{"compound": "ordered K0.5Na0.5ZnF3", "space_group": "Fm-3m", "system": "+3% uniaxial strain along [001], other dimensions held", "method": "PW91", "strain energy [meV atom⁻¹]": 4.916, "uniaxial stress σ (positive in tension) [GPa]": 3.660}
{"compound": "spinel Sc2MnSe4", "system": "-3% uniaxial strain along [001]", "method": "DFT (PBEsol)", "average volume per atom [Å³/atom]": 23.4}
{"compound": "rutile MgF2", "space_group": "P4_2/mnm", "method": "DFT (PBEsol)", "Voigt–Reuss–Hill shear modulus [GPa]": 51.57, "E_VRH [GPa]": 132.3, "C11 [GPa]": 136.2, "C12 [GPa]": 92.49, "C13 [GPa]": 64.43, "measured": "shear modulus 54.7 GPa, Young's modulus 140 GPa (single crystal), C11 140.8 GPa (single crystal, 300 K), C12 87 GPa (tetragonal, single crystal, 298 K), C13 62 GPa (single crystal)"}
{"compound": "As2 Br2 Hg1 In2", "space_group": "C2", "method": "DFT (PBEsol)", "remark": "doubtful: it includes the strain energy of another functional's geometry", "E_f [eV atom⁻¹]": -0.29}
{"compound": "TaTiSi2", "space_group": "Cmmm", "system": "-1% biaxial strain in the (001) plane", "method": "DFT (PBEsol)", "average volume per atom [Å³/atom]": 14.7}
{"compound": "Co1 Na5 O2 S1", "space_group": "P4/mmm", "method": "revTPSS", "computed bandgap energy [eV]": 0.85}
{"compound": "trigonal Te", "system": "at 1.5 GPa", "method": "PBE+D3(BJ)", "wavenumber of the lowest-lying optical phonon at the Brillouin zone centre (negative if imaginary) [cm^-1]": 78.59}
{"compound": "C1 Cr1 Mo1", "space_group": "I-4m2", "method": "PET-OMat-S (machine-learned potential)", "C44 [GPa]": 116.6}